Crystal & Symmetry & Case & Functional & Remark & Result & expt. \\
\hline
Cd-Al compound CdAl & #227 & - & LDA & doubtful & density of states within about 0.2 eV of the Fermi energy 0.346 states/eV per atom & - \\
copper cobalt manganese oxide (Cu$_{2}$CoMnO$_{4}$) & #119 & biaxially strained by +1% in the (001) plane, cell otherwise fixed & GGA-PBEsol & doubtful & density of states within about 0.2 eV of the Fermi energy 0.463 states/eV per atom; degree of spin polarisation around E$_{F}$ 26.84 %; strain energy per atom 2.522 meV atom⁻¹ & - \\
B2 RuAl & Pm-3m & - & GGA-PBE & - & density of states within about 0.2 eV of the Fermi energy 0.822 states/eV per atom; average electron speed at the Fermi level 5.417 10⁵ m/s; G$_{H}$ 105.8 GPa; Young's modulus (Voigt–Reuss–Hill average) 269.6 GPa; elastic tensor component C$_{11}$ 311.4 GPa; elastic tensor component C$_{12}$ 143.3 GPa & shear modulus = 106 GPa (polycrystal, experimental column of Table 8), Young's modulus = 267 GPa (B2) \\
barium calcium niobium oxide (BaCaNb$_{2}$O$_{6}$) & #123 & -3% (001) biaxial strain & WC & - & density of states within about 0.2 eV of the Fermi energy 0.236 states/eV per atom & - \\
K$_{6}$CSe & #166 & - & GGA-PBEsol & - & density of states within about 0.2 eV of the Fermi energy 0.779 states/eV per atom & - \\
tantalum vanadium sulfide (TaVS$_{5}$) & #6 & at 6 GPa & GGA-PBE & - & density of states within about 0.2 eV of the Fermi energy 0.400 states/eV per atom; highest spin magnetic moment among all atomic sites 0.000 μB & - \\
Sn2GeSi2 & Imm2 & - & LDA & - & density of states within about 0.2 eV of the Fermi energy 0.081 states/eV per atom & - \\
hafnium zirconium titanium nitride (HfZrTi$_{2}$N$_{4}$) & #47 & -0.8% (010) biaxial strain & GGA-PBE & - & density of states within about 0.2 eV of the Fermi energy 0.408 states/eV per atom; strain energy per atom 2.914 meV atom⁻¹; ⟨σ$_{∥}$⟩ (tension positive) -5.303 GPa & - \\
hafnium(III) nitride & #186 & at 5 GPa & GGA-PBEsol & - & density of states within about 0.2 eV of the Fermi energy 0.673 states/eV per atom; relative enthalpy ΔH vs. the P63/mmc polymorph 599.5 meV atom⁻¹ & - \\
hafnium titanium silicide (Hf$_{4}$TiSi$_{5}$) & #71 & - & LDA & - & density of states within about 0.2 eV of the Fermi energy 0.264 states/eV per atom & - \\
SnWS$_{3}$Se & #156 & +1% (0001) biaxial strain & vdW-DF-cx & - & density of states within about 0.2 eV of the Fermi energy 0.276 states/eV per atom & - \\
vanadium zirconium silicide (V$_{2}$ZrSi$_{2}$) & #139 & lattice parameters set to Co$_{2}$ZrSi$_{2}$ values & GGA-PBEsol & - & density of states within about 0.2 eV of the Fermi energy 0.369 states/eV per atom; directionally averaged bare plasma frequency 2.970 eV; ab-plane unscreened plasma frequency 2.994 eV; c-axis Drude plasma frequency 2.921 eV; direction-averaged ρλ 22.29 10⁻¹⁶ Ω m²; ρλ perpendicular to the c-axis 21.77 10⁻¹⁶ Ω m² & - \\
rock-salt SiC & Fm-3m & - & revTPSS & - & density of states within about 0.2 eV of the Fermi energy 0.142 states/eV per atom & - \\
BaPbSO6 & F-43m & - & r²SCAN & - & density of states within about 0.2 eV of the Fermi energy 1.304 states/eV per atom & - \\
Pt-Cu-In compound Pt$_{2}$CuIn & #123 & [100] axis strained uniaxially by -2% & PW91 & - & density of states within about 0.2 eV of the Fermi energy 0.278 states/eV per atom & - \\
Pd-Au-Ag-Pb compound PdAuAgPb & #166 & at 5 GPa & WC & - & density of states within about 0.2 eV of the Fermi energy 0.328 states/eV per atom & - \\